Calculated properties

[rev-vdW-DF2] tetragonal AlYTe3 in I-4m2, tetragonal: ρ_calc = 4.94 g/cm³, ΔE vs. competing phases = 95 meV atom⁻¹
[r²SCAN+U] monoclinic CrAgNa3O5 in P2_1/m, monoclinic: ρ_calc = 3.30 g/cm³, ΔE vs. competing phases = 50 meV atom⁻¹
[r²SCAN+rVV10] orthorhombic Ir3GaSe5 in Pmn2_1, orthorhombic: ΔE vs. competing phases = 13 meV atom⁻¹
[PBE] Li3Ga in R-3m: ρ_calc = 2.34 g/cm³, ΔE vs. competing phases = 4 meV atom⁻¹, atomization energy per atom = 2.09 eV per atom, DOS at the Fermi level = 0.25 per eV per atom
[r2SCAN] hexagonal Ir4YbB in P6/mmm, hexagonal: mean atomic volume = 15.3 Å³ per atom
[PBE] L12 MnNi3 in Pm-3m: largest atom-resolved magnetic moment = 3.18 μB, magnetic polarization J = 1.26 T, Fermi-level spin polarization magnitude = 4 %, energy by which FM order is favored over the best competing order = 51 meV per magnetic atom; vs measured: ordered moment 3.15 μB (for Mn, atomically ordered alloy, approximate value), saturation magnetisation 1.13 T (aged for maximum atomic ordering, approximate value)
[HSE06] hexagonal VCuS2 in P6_3mc, hexagonal: calculated Eg^dir = 1.31 eV
[PBE] rhombohedral URbTeSe in R-3m, rhombohedral: ΔHf = -1.02 eV per atom
[HSE06] orthorhombic VMg3O4 in Cmmm, orthorhombic: magnetization M = 0.00 μ_B/atom
[PBE] tetragonal CuBaSF in P4/nmm, tetragonal: magnetization M = 0.00 μ_B/atom
[PBEsol+DMFT at 600 K] rhombohedral Ni3TeO6 in R3, rhombohedral: relative spectral weight of the magnetic ions at the poorer edge of that gap = 0.0 %
[r²SCAN+rVV10] KSi2N3 in Imm2: mean atomic volume = 11.1 Å³ per atom
[r²SCAN+rVV10] YCrI in P-3m1: ΔE vs. competing phases = 88 meV atom⁻¹, DOS at the Fermi level = 0.24 per eV per atom
[PBE] orthorhombic IrOsNp in Imma, orthorhombic: ΔHf = -0.20 eV per atom
[r2SCAN] nickeline (NiAs) in P63/mmc: ΔHf = -0.29 eV per atom; vs measured: formation enthalpy -72 kJ/mol, or -0.373 eV/atom (hexagonal, 298 K)
[r2SCAN] L10 NiFe: calculated band-gap energy = 0.00 eV
[r2SCAN] rhombohedral Pb2CaLi4 in R-3m, rhombohedral, spin polarisation off: ΔHf = -0.43 eV per atom
[r2SCAN] trigonal CoVP2 in P-3m1, trigonal, spin polarisation off: ρ_calc = 5.67 g/cm³, atomization energy per atom = 4.71 eV per atom, DOS at the Fermi level = 0.60 per eV per atom
[r2SCAN] Ca7Ni4Sn13 in P4/m: magnetization M = 0.00 μ_B/atom
[r²SCAN+D4] tetragonal CuBiOTe in P4/nmm, tetragonal: ΔHf = -0.62 eV per atom
[r2SCAN] trigonal In5Ni3K2Cs2 in P-3m1, trigonal: mean atomic volume = 43.1 Å³ per atom
[r²SCAN+rVV10] orthorhombic VCl3 in Fddd, orthorhombic: mean atomic volume = 22.7 Å³ per atom; vs measured: VCl3 (R-3): volume 22.62 Å³/atom (diffraction)
[r2SCAN] Heusler AlVCo2: magnetization M = 0.50 μ_B/atom; vs measured: saturation moment per atom 0.412 μB (L2_1/B2, partial B2 disorder)
[HSEsol] orthorhombic ordered InBr0.5Cl0.5 in Amm2, orthorhombic: calculated band-gap energy = 1.23 eV
[r²SCAN+rVV10] ErBi2O4I in P4/mmm: ρ_calc = 8.94 g/cm³, ΔE vs. competing phases = -55 meV atom⁻¹
[r2SCAN] monoclinic AlPd2LiO6 in C2/m, monoclinic: mean atomic volume = 11.1 Å³ per atom
[r2SCAN] orthorhombic ReGdCaO6 in C222, orthorhombic: ρ_calc = 6.11 g/cm³, atomization energy per atom = 6.06 eV per atom
[r2SCAN] monoclinic CuBiF6 in C2/m, monoclinic: ΔHf = -2.06 eV per atom
[r2SCAN] tetragonal CaHF in P4/nmm, tetragonal: ρ_calc = 2.49 g/cm³, ΔE vs. competing phases = 16 meV atom⁻¹, atomization energy per atom = 4.21 eV per atom
[PBE] orthorhombic ZrB in Pmmm, orthorhombic: mean atomic volume = 13.5 Å³ per atom
[r²SCANh] rhombohedral ordered Rb0.5K0.5NbO3 in R3m, rhombohedral: mean atomic volume = 13.2 Å³ per atom
[r2SCAN] rhombohedral ScCuO3 in R-3, rhombohedral: largest atom-resolved magnetic moment = 1.02 μB, magnetic polarization J = 0.00 T, energy by which FM order is favored over the best competing order = -9 meV per magnetic atom